Calculated properties

crystal, space group, case, observed, functional, remark, result
Tm2Os2FeSi10, P4/mbm, -, -, DFT-PBE, -, a-axis length 8.339 angstrom; lattice parameter c 6.712 angstrom
Pd₃Rb₂Se₄, Fddd, -, "a = 11.076 Å (Guinier X-ray powder diffraction, on the paper's own axes)", DFT-PBEsol, -, a-axis length 6.346 angstrom; lattice parameter b 11.08 angstrom; lattice parameter c 26.97 angstrom; theoretical density 5.646 g/cm^3; average nearest-neighbour interatomic distance 2.709 angstrom; d_min(Rb–first shell) 3.610 angstrom
MoSn2, P6222, -0.8% biaxial strain in the (0001) plane, -, DFT-PBEsol, -, a-axis length 5.137 angstrom; lattice parameter c 7.450 angstrom; theoretical density 9.755 g/cm^3; average nearest-neighbour interatomic distance 2.887 angstrom; d_min(Sn–first shell) 2.887 angstrom; maximum distance from Sn to its first-shell neighbors 3.008 angstrom
Cd4SSe2Te, P3m1, +0.75% biaxial strain in the (0001) plane, -, DFT-r2SCAN, -, a-axis length 4.404 angstrom; lattice parameter c 14.18 angstrom; theoretical density 5.351 g/cm^3; average nearest-neighbour interatomic distance 2.648 angstrom; d_min(Se–first shell) 2.668 angstrom; maximum distance from Se to its first-shell neighbors 2.677 angstrom
AgIrMoW, Pmm2, [100] axis strained uniaxially by -1.6%, -, DFT (LDA), -, a-axis length 2.694 angstrom; lattice parameter b 4.461 angstrom; lattice parameter c 4.913 angstrom; theoretical density 16.31 g/cm^3; average nearest-neighbour interatomic distance 2.694 angstrom; d_min(Mo–first shell) 2.694 angstrom
Fe2Co2PtNi7, Pmm2, +4.5% biaxial strain in the (001) plane, -, DFT-PBE, -, a-axis length 3.731 angstrom; lattice parameter b 3.789 angstrom; lattice parameter c 10.00 angstrom; theoretical density 9.810 g/cm^3; average nearest-neighbour interatomic distance 2.481 angstrom; d_min(Co–first shell) 2.452 angstrom
TaZrHfN₃, P3m1, -, -, DFT-PBE, -, a-axis length 3.201 angstrom; lattice parameter c 15.60 angstrom; theoretical density 11.82 g/cm^3; average nearest-neighbour interatomic distance 2.242 angstrom; d_min(Hf–first shell) 2.238 angstrom; maximum distance from Hf to its first-shell neighbors 2.277 angstrom
orthorhombic CrVO4, Cmcm, -, "a = 5.589, b = 8.252, c = 5.993 Å (on the paper's own axes)", DFT-PBEsol, not the ground state, a-axis length 5.533 angstrom; lattice parameter b 8.222 angstrom; lattice parameter c 5.998 angstrom; theoretical density 4.063 g/cm^3; average nearest-neighbour interatomic distance 1.751 angstrom; d_min(O–first shell) 1.664 angstrom
I-aurous bromide, -, -, "a = 6.94, c = 9.252 Å (diffraction); AuBr (phase not stated): density 7.9 g/cm³", PBE+D3(BJ), -, a-axis length 7.020 angstrom; theoretical density 8.228 g/cm^3
HfTi₂CN₂, Imm2, -, -, DFT-PBEsol, -, a-axis length 3.080 angstrom; lattice parameter b 4.332 angstrom; lattice parameter c 9.252 angstrom; theoretical density 8.453 g/cm^3; average nearest-neighbour interatomic distance 2.135 angstrom; d_min(Ti–first shell) 2.111 angstrom
Al₅B₂P₇, Imm2, "biaxial ε_∥ = +3%, (001) plane", -, DFT-PBEsol, -, a-axis length 3.740 angstrom; lattice parameter b 26.50 angstrom; lattice parameter c 5.141 angstrom; theoretical density 2.433 g/cm^3; average nearest-neighbour interatomic distance 2.201 angstrom; d_min(B–first shell) 2.011 angstrom
RuPtGeSi, P21, -, -, DFT-PBE, -, a-axis length 4.865 angstrom; lattice parameter b 4.831 angstrom; lattice parameter c 4.892 angstrom; theoretical density 11.46 g/cm^3; average nearest-neighbour interatomic distance 2.532 angstrom; angle β between the conventional lattice vectors a and c 90.94 degrees